Al [Fm-3m]; DFT-r2SCAN; density of electronic states g(E) within roughly 0.2 eV on either side of the Fermi level 0.347 states/eV per atom; ⟨vF⟩ 15.34 10⁵ m/s; polycrystalline shear modulus in the Voigt-Reuss-Hill approximation 45.04 GPa; VRH-averaged elastic modulus E 116.3 GPa; Poisson's ratio (Hill) 0.291; speed of sound (longitudinal, polycrystalline) 7.368 km s⁻¹ [experiment: shear modulus 25.5 GPa (293 K, 99.99% purity), Young's modulus 69 GPa (wire), Poisson's ratio 0.34 (bulk), longitudinal speed of sound 6300 m/s (typical value)]
yttrium sesquioxide [No. 148], 2 GPa; DFT-PBE (remark: doubtful: it includes the strain energy of another functional's geometry); H − H(R-3c) 64.16 meV per atom
Ba2LaNbSe6 [No. 12]; DFT-PBE; atomic volume 31 Å^3/atom
Al2S3 [R3]; DFT (LDA); me* 0.25 m₀
lonsdaleite germanium; Tersoff (force field); polycrystalline shear modulus in the Voigt-Reuss-Hill approximation 58.08 GPa; VRH-averaged elastic modulus E 138.8 GPa; stiffness matrix element C11 156.7 GPa; stiffness matrix element C12 39.41 GPa; stiffness matrix element C13 31.26 GPa; stiffness matrix element C33 164.9 GPa [experiment: Ge (Fd-3m): shear modulus 55.7 GPa (isotropic average), Young's modulus 131.6 GPa (isotropic aggregate from single-crystal elastic data)]
HfLi8O6 [No. 148], 2.5 GPa; vdW-DF-cx; mh* (harmonic average over directions) 1.253 m₀
MnNiB2P2 [Pm]; DFT-PBEsol; minimum first-shell coordination distance d_min of P 1.948 Å; longest P–X distance (X = first-shell neighbor) 2.410 Å
SnSi5Ge6 [Cm], +0.5% uniaxial strain along [010]; DFT-PBEsol; strain energy 0.215 meV per atom; axial stress under uniaxial loading (tensile positive) 0.646 GPa
t-zirconium(IV) oxide, biaxial ε∥ = -3.6%, (110) plane; rigid-ion Morse (force field) (remark: doubtful); atomic volume 10 Å^3/atom [experiment: unstrained ZrO2 (P42/nmc): volume 11.16 Å³/atom (diffraction)]
aluminum(III) oxide [No. 160], -3% biaxial (0001) strain at constant perpendicular cell length; DFT-PBE; mh* (harmonic average over directions) 0.797 m₀; strain energy 33.58 meV per atom; average in-plane stress (σxx + σyy)/2 (tensile > 0) -20.50 GPa
AuLi2P [No. 194], biaxial ε∥ = +1.2%, (0001) plane; DFT (LDA); density of electronic states g(E) within roughly 0.2 eV on either side of the Fermi level 0.075 states/eV per atom
CsF6RbZr [No. 156]; PET-MAD-S 1.6 (machine-learned potential); polycrystalline shear modulus in the Voigt-Reuss-Hill approximation 13.28 GPa; VRH-averaged elastic modulus E 34.28 GPa; stiffness matrix element C11 46.50 GPa; stiffness matrix element C12 21.31 GPa; stiffness matrix element C13 17.59 GPa; stiffness matrix element C33 41.24 GPa
WCoGe [P3112]; DFT-PBEsol; atomic volume 14 Å^3/atom
Ru7Ir3 [P3m1], +1.12% shear strain between [11-20] and [1-100]; MACE-MPA-0 (machine-learned potential); strain energy 1.308 meV per atom; shear stress σs 2.670 GPa
AgAuGa2O4 [No. 187]; DFT-PBEsol (remark: without LO-TO splitting); ω_max(Γ) 686 1/cm
Fe4GaS8 [F-43m]; PET-OMat-S (machine-learned potential) (remark: not the ground state); lowest zone-center optical phonon frequency (negative if imaginary) 125.7 1/cm